Calculated properties

NiAl2O4 in I41/amd, no. 141, C atom occupying an O lattice site (CO), 1/16 substitution | PBEsol | substitutional energy 6.77 eV
NpS2 (001) in P4/nmm, no. 129, 22.4 Å thick layer | r2SCAN | specific surface energy 0.55 J m-2
Hf3Zr3B3N2 in Cm | PET-OMat-S (machine-learned potential) | modulus of rigidity (Hill average) 106.7 GPa | isotropic Young's modulus in the Voigt–Reuss–Hill (VRH) scheme 263.3 GPa | maximum zone-centre phonon frequency ω_max of the modelled cell 630.5 cm^-1 | ΔE_mix vs. C2/m Zr6B3N2 and C2/m Hf6B3N2 1.896 meV atom⁻¹ | Poisson's ratio ν_H in the Hill approximation 0.234 | polycrystalline longitudinal sound velocity 5.833 km/s
Sn2SiGe3 in P1, no. 1, Sb atom occupying a Ge lattice site (SbGe) (site 3 of 6), 1/12 substitution | r2SCAN (remark: doubtful) | substitutional energy 0.52 eV
AuSnSb in P213, no. 198, Se atom occupying a Sb lattice site (SeSb), 1/8 substitution | PBEsol | D(E) averaged from about 0.4 eV below to about 0.4 eV above E_F 0.372 states/eV per atom
Ga2SeTe2 in Cc, no. 9 | HISS | calculated E_g 2.33 eV; vs measured: Ga2SeTe2 (defect zincblende, vacancies without long-range order, F-43m): band gap = 1.27 eV (optical transmission and reflectance)
CaLaAsSe (11-20) in R3m, no. 160, 8.6 Å thick layer | PBEsol | VBM depth below vacuum 3.84 eV
rock-salt SnSe in Fm-3m, no. 225, Ti atom occupying a Sn lattice site (TiSn), 1/16 substitution | PBEsol (remark: doubtful) | total spin magnetic moment of the cell 0.316 μ_B | maximum atom-resolved spin moment 0.370 μ_B